First-principles data

AuCrS₂ in R3̄m, +2% biaxial strain in the (10-10) plane, other dimensions held; mBEEF; magnetic moment: 0.00 Bohr magnetons per atom
Mn₃FeAu₂C₂ in Pm; rev-vdW-DF2; magnetic moment: 1.17 Bohr magnetons per atom
MnCoPtNi in Pmmm, +1.5% biaxial strain in the (001) plane, other dimensions held; DFT-r2SCAN; magnetic moment: 1.74 Bohr magnetons per atom
CrRh₄ in I4/m, +1% uniaxial strain along [100], other dimensions held; DFT-PBEsol; magnetic moment: 0.27 Bohr magnetons per atom
TiVMo2O6 in R3, +3.6% biaxial strain in the (0001) plane; DFT-r2SCAN (remark: doubtful: the cells may be in different spin or electronic states, so their differences needn't come from the stated change); magnetic moment: 0.52 Bohr magnetons per atom
La₆IrO₁₂ in R3̄, +2.4% uniaxial strain along [0001], other dimensions held; DFT-r2SCAN; magnetic moment: 0.16 Bohr magnetons per atom
LiSrCuCl₃F₃ in P1; HISS (remark: not the ground state); magnetic moment: 0.22 Bohr magnetons per atom
L21 FeCo₂Ga, +2.4% biaxial strain in the (001) plane; DFT-PBEsol; magnetic moment: 1.25 Bohr magnetons per atom; vs experiment: unstrained FeCo2Ga (Fm-3m): saturation moment per atom = 1.29 μB
Ba₂CuAuO₄ in P4/mmm, -3% biaxial strain in the (100) plane, other dimensions held; PBEsol+D3(BJ); magnetic moment: 0.00 Bohr magnetons per atom
NaLaVO₄ in P4/nmm, -2.25% uniaxial strain along [001], other dimensions held; HSE12 (remark: not the ground state); magnetic moment: 0.14 Bohr magnetons per atom
tetragonal FeCo; rVV10; magnetic moment: 2.24 Bohr magnetons per atom; vs experiment: FeCo (Pm-3m): net moment = 2.42 μB/atom (at room temperature, by vibrating sample magnetometry, on an annealed powder)
TaRuFeZn in Imm2; BLYP; magnetic moment: 0.17 Bohr magnetons per atom